First-principles data

We ran r2SCAN meta-GGA on Ni substituting for Cu in Li2CuSn in F-43m (25% Ni) and found that its lattice parameter along the a axis is 6.218 Å and its ΔV_atom/V_atom is -1.534 %.
We ran DFT (PBEsol) on La in I4/mmm and found that its lattice parameter along the a axis is 3.621 Å and its unit-cell parameter c is 5.147 Å.
We ran DFT (PBE) on the point defect Cu(Ni) in NiSbS in P2_13 (substitution level 1/8) and found that its lattice parameter along the a axis is 5.983 Å, its average bond length at the dopant site (6 nearest neighbors) is 2.553 Å and its ΔV_atom/V_atom is 1.325 %.
We ran r2SCAN meta-GGA on D023 ZrAl3 in I4/mmm and found that its lattice parameter along the a axis is 4.000 Å and its unit-cell parameter c is 17.23 Å. As measured, it has a = 4.02, c = 17.32 Å (DO23).
We ran DFT (PBE) on MnNiTe2 in P-3m1 and found that its lattice parameter along the a axis is 4.065 Å, its unit-cell parameter c is 5.701 Å, its density is 7.509 g/cc, its average nearest-neighbor distance is 2.725 Å and its closest atom–atom distance is 2.703 Å.
We ran DFT (PBEsol) on Si substituting for As (site 1 of 8) in InGa3As4 in Cm (1 in 24) and found that its lattice parameter along the a axis is 7.057 Å, its lattice constant b is 4.075 Å, its unit-cell parameter c is 26.76 Å, its average bond length at the dopant site (4 nearest neighbors) is 2.402 Å and its ΔV_atom/V_atom is -0.324 %.
We ran DFT (PBE) on the point defect As(Te) (site 2 of 5) in Mg2BeCd2Te5 in R3m (20% As-doped) and found that its lattice parameter along the a axis is 4.381 Å, its unit-cell parameter c is 56.29 Å, its average bond length at the dopant site (4 nearest neighbors) is 2.687 Å and its ΔV_atom/V_atom is -4.817 %.
We ran PBE+D3(BJ) on the point defect P(S) (3-fold site) in Sb2S3 in C2/m (substitution level 1/18) and found that its lattice parameter along the a axis is 14.07 Å, its lattice constant b is 3.795 Å, its unit-cell parameter c is 8.724 Å, its average bond length at the dopant site (3 nearest neighbors) is 2.595 Å and its ΔV_atom/V_atom is -2.641 %.
When HfSSe in P21/m is calculated with r²SCAN+D3(BJ), the lattice parameter along the a axis is 6.086 Å, the lattice constant b is 3.684 Å, the unit-cell parameter c is 6.371 Å, the density is 6.732 g/cc, the average nearest-neighbor distance is 2.572 Å and the angle β between the conventional lattice vectors a and c is 90.75 °.
We ran DFT-LDA on yuanjiangite (AuSn) and found that its lattice parameter along the a axis is 4.300 Å and its unit-cell parameter c is 5.506 Å. In the lab, it shows a = 4.322, c = 5.523 Å (NiAs type, 298 K).
When orthorhombic NiGe in Pnma is calculated with DFT (PBE), the lattice parameter along the a axis is 5.400 Å, the lattice constant b is 3.479 Å, the unit-cell parameter c is 5.849 Å, the density is 7.938 g/cc, the average nearest-neighbor distance is 2.355 Å and the mean bond length at the Ge site for 6-fold coordination is 2.441 Å. As measured, it has a = 5.4, b = 3.45, c = 5.85 Å (powder, X-ray diffraction, on the paper's own axes).
We ran r2SCAN meta-GGA on Pb3C2Ge in P3m1 and found that its lattice parameter along the a axis is 3.956 Å, its unit-cell parameter c is 10.13 Å, its density is 8.689 g/cc, its average nearest-neighbor distance is 2.374 Å and its closest atom–atom distance is 2.280 Å.
When TiMoSeTe3 in P3m1 is calculated with rev-vdW-DF2, the lattice parameter along the a axis is 3.574 Å.
When SnGeSeTe in Pmm2 (at a (001) biaxial strain of -0.75%, indices referred to the ordered structure's axes) is calculated with DFT (PBEsol), the lattice parameter along the a axis is 4.122 Å, the lattice constant b is 5.866 Å and the unit-cell parameter c is 4.490 Å.
We ran DFT (PBE) on Ba2CaIrO6 in Fm-3m (remark: not the ground state) and found that its lattice parameter along the a axis is 8.467 Å. Experiment gives it a = 8.364 Å (298 K, diffraction).
We ran r2SCAN meta-GGA on the point defect Li(Cu) in S-phase MgCuAl2 (12.5% Li-doped) and found that its lattice parameter along the a axis is 3.998 Å, its lattice constant b is 9.243 Å, its unit-cell parameter c is 7.066 Å, its average bond length at the dopant site (9 nearest neighbors) is 2.645 Å and its ΔV_atom/V_atom is 0.888 %.
We ran DFT (PBEsol) on the point defect Pt(Au) in AuInTe2 in R3m (substitution level 1/7) and found that its lattice parameter along the a axis is 4.511 Å, its unit-cell parameter c is 22.06 Å, its average bond length at the dopant site (4 nearest neighbors) is 2.583 Å and its ΔV_atom/V_atom is -0.915 %.
We ran DFT (PBEsol) on Cd3HgSTe3 in P3m1 and found that its lattice parameter along the a axis is 4.482 Å and its unit-cell parameter c is 14.65 Å.
When Nb4V2C3 in C2/m is calculated with r2SCAN meta-GGA, the lattice parameter along the a axis is 15.87 Å, the lattice constant b is 3.058 Å, the unit-cell parameter c is 4.863 Å and the angle β between the conventional lattice vectors a and c is 90.83 °.
When HfTiO4 in P2_1/m is calculated with DFT (PBE), the lattice parameter along the a axis is 6.054 Å, the lattice constant b is 3.637 Å and the unit-cell parameter c is 6.995 Å.
When the point defect Si(Sb) in Ag3Sb in Pmmn (25% Si-doped, under +1% (010) epitaxial strain) is calculated with DFT (PBE), the lattice parameter along the a axis is 4.950 Å, the lattice constant b is 5.850 Å, the unit-cell parameter c is 5.440 Å, the average bond length at the dopant site (12 nearest neighbors) is 2.962 Å and the ΔV_atom/V_atom is -1.955 %.
When In4PAsSb2 in P3m1 (under -0.75% of biaxial strain in the (0001) plane (on the ordered crystal's own axes)) is calculated with DFT (PBEsol), the lattice parameter along the a axis is 4.369 Å and the unit-cell parameter c is 14.60 Å.
We ran DFT (PBE) on the point defect Fe(Ni) in LuNi2B2C in I4/mmm (10% Fe-doped) and found that its lattice parameter along the a axis is 3.474 Å, its unit-cell parameter c is 10.54 Å, its average bond length at the dopant site (4 nearest neighbors) is 2.016 Å and its ΔV_atom/V_atom is -0.201 %.
We ran DFT (PBE) on the point defect Sb(Si) in GeSiO4 in Cmmm (25% Sb-doped) and found that its lattice parameter along the a axis is 6.347 Å, its lattice constant b is 6.327 Å, its unit-cell parameter c is 2.883 Å, its average bond length at the dopant site (6 nearest neighbors) is 2.051 Å and its ΔV_atom/V_atom is 8.806 %.